Calculated properties

spinel MgTi<sub>2</sub>S<sub>4</sub> (space group Fd-3m) by DFT-r2SCAN => maximum magnetic moment on an individual atom 0.80 μB, magnetic polarization J 0.17 T, unsigned degree of spin polarisation at E<sub>F</sub> 100 %
Lu<sub>3</sub>Zn<sub>3</sub>Ge<sub>2</sub>SbO<sub>14</sub> (space group P321) by DFT-HSE06 => computed VBM–CBM gap 4.57 eV
SbSiSe<sub>3</sub> (space group R-3) by rev-vdW-DF2 => volume 26.4 Å3/atom
K<sub>2</sub>NaAlH<sub>5</sub> (space group Cm) by DFT-r2SCAN => computed VBM–CBM gap 0.08 eV
beta-cobalt pyroarsenate (space group C2/m), double counting: following, kelvin: 600 by PBEsol+DMFT at 600 K => magnetic-ion character at the poorer band edge in DMFT, set to 0 if gapless or if a wide band determines the gap 0.0 %, DMFT lasting moment m averaged over the Co sites 2.9 μB
TiFe<sub>2</sub>P<sub>2</sub> (space group I4/mmm) by DFT-r2SCAN => ρ<sub>calc</sub> 6.17 g cm⁻³, energy above the convex hull of competing phases 154 meV/atom, cohesive energy of the solid 4.77 eV atom⁻¹, DOS at E<sub>F</sub> 0.48 per eV per atom
Zr<sub>3</sub>PdPt<sub>2</sub>Sn<sub>3</sub> (space group P3m1) by DFT-r2SCAN => ρ<sub>calc</sub> 9.64 g cm⁻³, energy above the convex hull of competing phases 0 meV/atom, cohesive energy of the solid 5.76 eV atom⁻¹
LaCo<sub>5</sub>H<sub>3</sub> (space group Amm2) by DFT-r2SCAN => computed VBM–CBM gap 0.00 eV
Ba<sub>2</sub>Pt<sub>3</sub>O<sub>8</sub> (space group R-3m) by DFT-PBE => computed smallest direct band-gap energy E<sub>g</sub>,dir 0.30 eV
CsCl-type cesium iodide (space group Pm-3m) by DFT-PBEsol => formation energy per atom -1.54 eV atom⁻¹; vs expt.: formation enthalpy -337 kJ/mol (298 K)
Mg<sub>2</sub>MnO<sub>3</sub> (space group P-3m1) by r²SCAN+U => ρ<sub>calc</sub> 4.25 g cm⁻³
KNi<sub>5</sub>As<sub>3</sub> (space group Cmcm) by DFT-r2SCAN => net spin moment 0.00 μB/atom
rock-salt silver iodide by r²SCAN+rVV10 => formation energy per atom -0.26 eV atom⁻¹; vs expt.: AgI (P63mc): formation enthalpy -62 kJ/mol (at 298 K, from a thermochemical table)
mercury(II) bromide iodide (HgIBr) (space group Cm) by r²SCAN+D4 => ρ<sub>calc</sub> 6.03 g cm⁻³, energy above the convex hull of competing phases 10 meV/atom
BaPtAs (space group P-6m2) by DFT-r2SCAN => ρ<sub>calc</sub> 8.65 g cm⁻³, energy above the convex hull of competing phases 21 meV/atom, cohesive energy of the solid 4.66 eV atom⁻¹, DOS at E<sub>F</sub> 0.55 per eV per atom
CALGO (CaGdAlO<sub>4</sub>) (space group I4mm) by DFT-r2SCAN => formation energy per atom -3.47 eV atom⁻¹